Calculated properties

According to r²SCAN shifted to the HSE06 gap, barium zinc oxide (BaZnO₂) (R3̄m, no. 166) has a long-wavelength limit of the optical refractive index n_∞ of 1.76, an optical dielectric constant of 3.09, a refractive index at 589 nm of 1.80, an optical anisotropy Δn in the long-wavelength limit of 0.141, a Δn at 589 nm of 0.156 and a ν_d of 27. At the r²SCAN shifted to the HSE06 gap level, AuLaOS (Cmme, no. 67) shows a long-wavelength limit of the optical refractive index n_∞ of 2.72, an optical dielectric constant of 7.41, a refractive index at 589 nm of 2.97, an optical anisotropy Δn in the long-wavelength limit of 0.274, a Δn at 589 nm of 0.374 and a photon energy hν at the 1 per micron onset of direct absorption of 1.73 eV. According to r²SCAN shifted to the HSE06 gap, BaAl2P2 (P21/m) has a long-wavelength limit of the optical refractive index n_∞ of 3.14, an optical dielectric constant of 9.84, a refractive index at 589 nm of 3.82, an optical anisotropy Δn in the long-wavelength limit of 0.129, a Δn at 589 nm of 0.657 and a photon energy hν at the 1 per micron onset of direct absorption of 1.10 eV. According to r²SCAN shifted to the HSE06 gap, ZnScInS4 (Imma) has a long-wavelength limit of the optical refractive index n_∞ of 2.51, an optical dielectric constant of 6.31, a refractive index at 589 nm of 2.69, an optical anisotropy Δn in the long-wavelength limit of 0.030, a Δn at 589 nm of 0.046 and a photon energy hν at the 1 per micron onset of direct absorption of 2.66 eV. At the r²SCAN+rVV10 shifted to the HSE06 gap level, potassium technetium bromide (K₂TcBr₆) (Fm3̄m, no. 225) shows a long-wavelength limit of the optical refractive index n_∞ of 2.08, an optical dielectric constant of 4.32, a refractive index at 589 nm of 2.25, a photon energy hν at the 1 per micron onset of direct absorption of 2.84 eV, a calculated offset of the absorption onset above the band gap of 0.35 eV and a photon energy hν at the 10 per micron onset of direct absorption of 2.96 eV. According to r²SCAN+rVV10 shifted to the HSE06 gap, C₆H₈Na₂O₁₁S₂ (P1̄, no. 2) has a long-wavelength limit of the optical refractive index n_∞ of 1.71, an optical dielectric constant of 2.92, a refractive index at 589 nm of 1.75, an optical anisotropy Δn in the long-wavelength limit of 0.248, a Δn at 589 nm of 0.287 and a ν_d of 26. Measurements on CuWO4 (P-1) find an electronic permittivity of 4.5 (along c, fit to index dispersion from interference fringes). According to r²SCAN shifted to the HSE06 gap, CuWO4 (P21/c) has a long-wavelength limit of the optical refractive index n_∞ of 2.61, an optical dielectric constant of 6.80, a refractive index at 589 nm of 2.91, an optical anisotropy Δn in the long-wavelength limit of 0.425, a Δn at 589 nm of 0.587 and a photon energy hν at the 1 per micron onset of direct absorption of 2.31 eV. At the r²SCAN shifted to the HSE06 gap level, TiSrSi₃O₉ (P6̄c2, no. 188) shows a long-wavelength limit of the optical refractive index n_∞ of 1.72, an optical dielectric constant of 2.96, a refractive index at 589 nm of 1.75, an optical anisotropy Δn in the long-wavelength limit of 0.023, a Δn at 589 nm of 0.028 and a ν_d of 38. According to r²SCAN+rVV10 shifted to the HSE06 gap, potassium cerium uranium sulfide (KCeUS₄) (Imma, no. 74) has a long-wavelength limit of the optical refractive index n_∞ of 2.04, an optical dielectric constant of 4.18, a refractive index at 589 nm of 2.12, an optical anisotropy Δn in the long-wavelength limit of 0.087, a Δn at 589 nm of 0.125 and a photon energy hν at the 1 per micron onset of direct absorption of 2.56 eV. At the r²SCAN+rVV10 shifted to the HSE06 gap level, MgAl2Br8 (C2/c) shows a long-wavelength limit of the optical refractive index n_∞ of 1.80, an optical dielectric constant of 3.24, a refractive index at 589 nm of 1.83, an optical anisotropy Δn in the long-wavelength limit of 0.024, a Δn at 589 nm of 0.027 and a ν_d of 36. According to r²SCAN shifted to the HSE06 gap, titanium tin oxide (Ti₃SnO₇) (P2₁/m, no. 11) has a long-wavelength limit of the optical refractive index n_∞ of 2.40, an optical dielectric constant of 5.76, a refractive index at 589 nm of 2.53, an optical anisotropy Δn in the long-wavelength limit of 0.084, a Δn at 589 nm of 0.117 and a photon energy hν at the 1 per micron onset of direct absorption of 2.76 eV. As measured, Ho2O3 (C, Ia-3) has a refractive index of 1.963 (at 589 nm). As measured, Ho2O3 (phase not stated) has an electronic permittivity of 3.56 (optical-region permittivity, evaporated thin film, amorphous or polycrystalline). According to r²SCAN shifted to the HSE06 gap, hexagonal Ho₂O₃ has a long-wavelength limit of the optical refractive index n_∞ of 1.98, an optical dielectric constant of 3.93, a refractive index at 589 nm of 2.01, an optical anisotropy Δn in the long-wavelength limit of 0.039, a Δn at 589 nm of 0.039 and a ν_d of 46. At the r²SCAN+rVV10 shifted to the HSE06 gap level, C₆H₁₀Cl₂CuN₁₄ (P2₁/c, no. 14) shows a long-wavelength limit of the optical refractive index n_∞ of 1.74, an optical dielectric constant of 3.04, a refractive index at 589 nm of 1.78, an optical anisotropy Δn in the long-wavelength limit of 0.255, a Δn at 589 nm of 0.260 and a ν_d of 23. According to r²SCAN shifted to the HSE06 gap, cesium lutetium fluoride (CsLu₂F₇) (Cmmm, no. 65) has a long-wavelength limit of the optical refractive index n_∞ of 1.49, an optical dielectric constant of 2.23, a refractive index at 589 nm of 1.50, an optical anisotropy Δn in the long-wavelength limit of 0.005, a Δn at 589 nm of 0.005 and a ν_d of 100. According to r²SCAN+rVV10 shifted to the HSE06 gap, InBr₂F (Immm, no. 71) has a long-wavelength limit of the optical refractive index n_∞ of 1.88, an optical dielectric constant of 3.52, a refractive index at 589 nm of 1.92, an optical anisotropy Δn in the long-wavelength limit of 0.263, a Δn at 589 nm of 0.294 and a ν_d of 26. As measured, TiZn2O4 (Fd-3m) has a refractive index of 2.17 (at 589 nm). At the r²SCAN shifted to the HSE06 gap level, ordered inverse spinel TiZn₂O₄ shows a long-wavelength limit of the optical refractive index n_∞ of 2.10, an optical dielectric constant of 4.42, a refractive index at 589 nm of 2.16, an optical anisotropy Δn in the long-wavelength limit of 0.004, a Δn at 589 nm of 0.005 and a ν_d of 25.